Calculated properties

DFT (r2SCAN) run on Li2O6SbTa (space group #146) finished: high-frequency relative permittivity = 4.22, lowest optical phonon frequency at Γ = 174 1/cm, max. Gamma-point phonon frequency (incl. LO/TO splitting) = 865 1/cm, lowest polar phonon frequency = 174 1/cm, Δn(0) = 1.22
DFT (r2SCAN) run on C2N2Se2Zn (space group #82) finished: high-frequency relative permittivity = 3.32, lowest optical phonon frequency at Γ = 54 1/cm, max. Gamma-point phonon frequency (incl. LO/TO splitting) = 2214 1/cm
DFT (r2SCAN) run on α-Na3O4P (space group #114) finished: high-frequency relative permittivity = 2.28, lowest optical phonon frequency = 38 1/cm, max. Gamma-point phonon frequency (incl. LO/TO splitting) = 1111 1/cm, Pekar factor 1/ε_∞ − 1/ε_0 = 0.292
DFT (r2SCAN) run on ZrCl4 (space group C2/m) finished: high-frequency relative permittivity = 3.56
DFT (r2SCAN) run on CaMgMo2O8 (space group #164) finished: high-frequency relative permittivity = 3.07, lowest optical phonon frequency at Γ = -14 1/cm, max. Gamma-point phonon frequency (incl. LO/TO splitting) = 979 1/cm
DFT (r2SCAN) run on KHgAu5S4 (space group P2/m) finished: high-frequency relative permittivity = 4.90, lowest optical phonon frequency = 7 1/cm, max. Gamma-point phonon frequency (incl. LO/TO splitting) = 354 1/cm, ν(K) for oscillation in unison with its own images = 55 1/cm
DFT (r2SCAN) run on CoP3Si (space group #4) finished: high-frequency relative permittivity = 21.05, lowest optical phonon frequency = 192 1/cm, max. Gamma-point phonon frequency (incl. LO/TO splitting) = 533 1/cm, refractive index for light polarised along the slowest principal axis = 4.70, average Born effective charge of Co = -3.26 e
DFT (r2SCAN) run on Na2PtTe2 (space group #71) finished: high-frequency relative permittivity = 8.14
DFT (r2SCAN) run on BeF2 (space group #92) finished: high-frequency relative permittivity = 1.80
DFT (r2SCAN) run on O2Te (space group #14) finished: high-frequency relative permittivity = 4.80; vs lab value: O2Te (alpha, tetragonal paratellurite, P41212): electronic permittivity 5.38 (single crystal, along c, 300 K, FT-IR reflectance)
DFT (r2SCAN) run on Cs3Hf2S10Sc3 (space group #8) finished: high-frequency relative permittivity = 5.10
DFT (r2SCAN) run on Ag2BaSe2 (space group #141) finished: high-frequency relative permittivity = 5.89
DFT (r2SCAN) run on CsHfIO6 (space group #13) finished: high-frequency relative permittivity = 3.72
DFT (r2SCAN) run on LiInO2 (space group I41/amd) finished: high-frequency relative permittivity = 3.96, lowest optical phonon frequency = 130 1/cm, max. Gamma-point phonon frequency (incl. LO/TO splitting) = 672 1/cm, total width Δω of the hyperbolic spectral ranges = 444 1/cm
DFT (r2SCAN) run on BiCuSe2 (space group #166) finished: high-frequency relative permittivity = 27.17, lowest optical phonon frequency at Γ = -47 1/cm, highest phonon frequency = 165 1/cm
DFT (r2SCAN) run on Rb3Lu(PO4)2 (space group P-3) finished: high-frequency relative permittivity = 2.67, lowest optical phonon frequency at Γ = 11 1/cm, max. Gamma-point phonon frequency (incl. LO/TO splitting) = 1153 1/cm
DFT (r2SCAN) run on Nd8O19Se9Ti8 (space group #6) finished: high-frequency relative permittivity = 7.18, lowest optical phonon frequency = 29 1/cm, max. Gamma-point phonon frequency (incl. LO/TO splitting) = 1016 1/cm, largest principal Born effective charge of Ti = 9.15 e, refractive index for light polarised along the slowest principal axis = 2.83
DFT (r2SCAN) run on HgCdPCl (space group C2/m) finished: high-frequency relative permittivity = 7.58
DFT (r2SCAN) run on Ba2BiSbO6 (space group C2/m) finished: high-frequency relative permittivity = 4.90, lowest optical phonon frequency at Γ = 44 1/cm, max. Gamma-point phonon frequency (incl. LO/TO splitting) = 684 1/cm, mean polar phonon frequency = 142 1/cm
DFT (r2SCAN) run on O2PbSr (space group #11) finished: high-frequency relative permittivity = 4.56
DFT (r2SCAN) run on Na2O7Ti3 (space group #11) finished: high-frequency relative permittivity = 4.18, lowest optical phonon frequency = 69 1/cm, max. Gamma-point phonon frequency (incl. LO/TO splitting) = 955 1/cm, ν(Na) for oscillation in unison with its own images = 172 1/cm
DFT (r2SCAN) run on cubic C2N2Zn (space group #215) finished: high-frequency relative permittivity = 2.21, lowest optical phonon frequency at Γ = 64 1/cm, max. Gamma-point phonon frequency (incl. LO/TO splitting) = 2285 1/cm
DFT (r2SCAN) run on Li4O4Ti (space group #63) finished: high-frequency relative permittivity = 3.10, lowest optical phonon frequency = 111 1/cm, max. Gamma-point phonon frequency (incl. LO/TO splitting) = 860 1/cm, ν(Li) for oscillation in unison with its own images = 450 1/cm
DFT (r2SCAN) run on ClIn (space group #63) finished: high-frequency relative permittivity = 5.87, lowest optical phonon frequency at Γ = 22 1/cm, max. Gamma-point phonon frequency (incl. LO/TO splitting) = 203 1/cm, mean polar phonon frequency = 30 1/cm